Simulation summary

Ga6P5As (space group P3m1), +1% biaxial strain in the (0001) plane by PBE+D3 → volume 21.7 Å³/atom
Ba2LaTaO6 (barium lanthanum tantalum oxide) (space group C2/m), -2% equibiaxial strain in (001) by GGA-PBEsol (remark: doubtful) → hole mass (harmonic mean over directions) 2.843 m_e
LaY4N5 (lanthanum yttrium nitride) (space group R-3m) by PET-MAD-S 1.6 (machine-learned potential) → lowest optical phonon at the zone centre (negative if imaginary) 71.90 cm⁻¹
TaSiC2 (space group P3m1), -1.2% biaxial strain in the (0001) plane by GGA-PBEsol → density of states within about 0.4 eV of the Fermi level 0.297 states/eV per atom, energy relative to the unstrained cell 5.026 meV/atom, mean in-plane stress, positive in tension -5.452 GPa
E-phase NiTiSi, +2% equibiaxial strain in (001) by CHGNet 0.3.0 (machine-learned potential) → energy relative to the unstrained cell 2.429 meV/atom, mean in-plane stress, positive in tension 1.605 GPa
Pb9Si7 (space group Cm) by r2SCAN meta-GGA → volume 31.1 Å³/atom
SnGeSi2O8 (space group Cmm2), +3.6% uniaxial strain along [100], other dimensions held by RPBE+D3 → calculated smallest direct gap 2.150 eV
PdAg7 intermetallic (space group Pmm2) by EAM (force field) (remark: without LO-TO splitting) → highest zone-center phonon 174 cm-1
MoW3S8 (molybdenum tungsten sulfide), atomically thin sheet by LDA+SOC → electron affinity 4.18 eV
thenardite (disodium sulfate), +3% equibiaxial strain in (001) by GGA-PBEsol → volume 13.3 Å³/atom [lab value: unstrained Na2SO4 (Fddd): volume = 12.67 Å³/atom (diffraction)]
tungsten(VI) sulfide (space group Pm-3m), P = 3 GPa by rev-vdW-DF2 → density of states within about 0.4 eV of the Fermi level 0.590 states/eV per atom, enthalpy relative to the P4/nmm structure 10.82 meV/atom
CoTi (space group Pm-3m), on the lattice of CoFe by GGA-PBE → density of states within about 0.2 eV of the Fermi level 1.166 states/eV per atom, mean Fermi velocity 3.511 10⁵ m/s, spin polarisation near the Fermi level -1.15 %, largest spin moment on one atom 0.373 μB
SnSi4C2Ge3 (space group Cm), -2% biaxial strain in the (001) plane by r2SCAN meta-GGA → longest distance from Si to its first shell of neighbours 2.046 Å, strain normal to the (001) plane 1.193 %
NiAs-type manganese monoselenide, +2% (0001) biaxial strain, out-of-plane dimension fixed by PBE0 → magnetic moment 0.00 μB/atom
InGaS3 (indium gallium sulfide) (space group C2/m), +1% equibiaxial strain in (001) by r2SCAN meta-GGA → energy relative to the unstrained cell 1.701 meV/atom, mean in-plane stress, positive in tension 1.316 GPa
Sn2Si6C7Ge (space group P3m1), +1.6% equibiaxial strain in (0001) by PET-MAD-S 1.6 (machine-learned potential) → energy relative to the unstrained cell 7.679 meV/atom, mean in-plane stress, positive in tension 5.877 GPa